hybrid DFT (HSE06) gives Ag2Al2S2TeSe in P1, No. 1 (ordered P1 structure with 67% unlike-atom pairs) a cell length a of 5.922 Å, a b of 6.048 Å, a c-axis length of 6.766 Å, a theoretical density of 4.606 g cm⁻³ and a mean nearest-neighbour (NN) spacing of 2.401 Å.
r2SCAN+SOC predicts that La2HfO2 in I4/mmm has a DOS within ~0.2 eV of E_F of 1.323 states/eV per atom.
PET-OMat-S (machine-learned potential) gives La4Cu4As3P in Imm2 (at 3 GPa) an average volume per atom of 20.5 A^3/atom.
MACE-MPA-0 (machine-learned potential) predicts that Nb2BiO6 in C2/m, No. 12 has an average volume per atom of 14.7 A^3/atom.
PET-MAD-S 1.6 (machine-learned potential) predicts that MgPb2SnTe3S in Pm, No. 6 has an arithmetic mean of the Voigt and Reuss shear moduli of 17.11 GPa, a Hill Young's modulus E_H of 43.46 GPa, a Voigt-Reuss-Hill Poisson ratio ν_VRH of 0.270, a v_L (polycrystal) of 2.885 km/s, a transverse sound velocity v_t of the polycrystalline aggregate of 1.619 km/s and a Θ_D (elastic) of 170.9 K.
DFT-PBEsol gives CdVF6 in Fm-3m (spins ferromagnetic) a formation enthalpy of -2.57 eV/atom.
PET-OMat-S (machine-learned potential) gives SnCdS2 in P-3m1, No. 164 an average volume per atom of 23.2 A^3/atom.
DFT-PBEsol predicts that Ge3SnSe2Te2 in P4mm, No. 99 (-1.6% uniaxial strain parallel to [110]) has an average volume per atom of 24.9 A^3/atom.
DFT-PBEsol gives Sr2AuO2I in R-3m a lowest optical phonon frequency at Γ (imaginary shown as negative) of 50.70 cm⁻¹, an ε_∞ (isotropic average) of 4.289, a n_∞ (orientational average) of 2.071 and an optical anisotropy Δn (n_e − n_o) of 0.022.
mTASK gives InAl4NSb4 in R3m, No. 160 a DOS within ~0.2 eV of E_F of 0.065 states/eV per atom.
PET-OMat-S (machine-learned potential) predicts that Rb3KNa2Li2Te4 in Fmm2 has an average volume per atom of 35.3 A^3/atom.
SevenNet-0 (machine-learned potential) gives NiCu6Zn in P4/mmm, No. 123 ((001) biaxial strain, ε = -1.5%) an average volume per atom of 11.8 A^3/atom.
DFT (r2SCAN) gives TiMo7 in Cmmm, No. 65 ((100) biaxial strain, ε = -1%) a DOS within ~0.2 eV of E_F of 0.664 states/eV per atom, a ΔE vs. the undeformed cell of 5.032 meV/atom and a ⟨σ_∥⟩ (tension positive) of -4.932 GPa.
hybrid DFT (HSE06) gives Mg2HgZnS4 in Cm, No. 8 ((010) biaxial strain, ε = +1.5%) an onset of the high-absorption region (α ≥ 10/μm) of 3.569 eV, a reflectance R at λ = 589 nm of 15.95 %, a RI at 589 nm of 2.330, an extinction coefficient at 589 nm of 0.001, a RI at 193 nm of 2.770 and an extinction coefficient at 193 nm of 0.896.
DFT (LDA) predicts that Cd5BeSSe5 in P3m1, No. 156 has an average volume per atom of 24.7 A^3/atom.
DFT (r2SCAN) gives Mg2Cd2HgTe5 in Cm (+2% biaxial strain in the (001) plane) a cell length a of 15.57 Å, a b of 4.716 Å, a c-axis length of 11.25 Å, a theoretical density of 5.242 g cm⁻³, a mean nearest-neighbour (NN) spacing of 2.824 Å and a shortest Cd–X distance (X in the first shell) of 2.848 Å.
rev-vdW-DF2 gives indium selenide bromide in P3m1, No. 156 a conduction-band effective mass of 0.18 m_0.
BEEF-vdW predicts that Co2NiAl in Fm-3m, No. 225 (+0.8% uniaxial strain parallel to [111]) has a magnetic moment of 0.67 μ_B/atom.
hybrid DFT (HSE06) gives Sn2ZrPbO6 in P4mm (at 2.5 GPa) a conduction-band effective mass of 0.33 m_0.
DFT-PBEsol gives HfVF6 in I4/mmm, No. 139 an average volume per atom of 16.3 A^3/atom. In the lab, HfVF6 (Fm-3m) shows a volume of 16.25 Å³/atom (diffraction).
DFT-PBEsol predicts that MgCd2Sc6In3 in C2/m, No. 12 has a Θ_D (elastic) of 296.3 K.
DFT (r2SCAN) gives Sr3SnS in Pm-3m, No. 221 a bulk elastic modulus of 35 GPa.
DFT (r2SCAN) predicts that cubic inverse perovskite Ca3GeO ((001) biaxial strain, ε = +2%) has a ΔE vs. the undeformed cell of 7.390 meV/atom and a ⟨σ_∥⟩ (tension positive) of 2.858 GPa.
hybrid DFT (HSE06) predicts that Ti3Ni3Si2Ge in P-6, No. 174 (remark: doubtful: it includes the strain energy of another functional's geometry) has a formation enthalpy of -0.79 eV/atom.